First-principles data

PET-OMAD-S+D3(BJ) (machine-learned potential) predicts that PbZrO$_3$ (Amm2) (-1.6% [100] uniaxial strain) has an atomic volume of 14.0 A^3/atom. As measured, unstrained PbZrO3 (Amm2) has a volume of 14.36 Å³/atom (diffraction).

PBE+D3(BJ) predicts that In$_2$Ga$_2$SSe$_3$ (P3m1) has an atomic volume of 26.0 A^3/atom.

PBE+D3(BJ) gives GaAlBi2 (P-4m2) an atomic volume of 32.0 A^3/atom.

MACE-MPA-0 (machine-learned potential) gives Ba$_2$HgZnO$_4$ (P2) ((100) biaxial strain, ε = +1.5%) an atomic volume of 19.6 A^3/atom.

LDA gives CaTe (P6$_3$/mmc) an atomic volume of 37.3 A^3/atom. Experimentally, CaTe (Fm-3m) has a volume of 31.93 Å³/atom (diffraction).

MACE-MPA-0 (machine-learned potential) gives Co$_4$SiGe (P$\bar{6}$m2) an atomic volume of 11.3 A^3/atom.

MACE-MPA-0 (machine-learned potential) gives CuGaSe2 (P63/mmc) (+1.5% biaxial strain in the (0001) plane) an atomic volume of 24.0 A^3/atom. When unstrained CuGaSe2 (I-42d) is measured, the volume is 21.76 Å³/atom (293 K, diffraction).

optB86b-vdW gives CoGaAl (F$\bar{4}$3m) an atomic volume of 14.8 A^3/atom.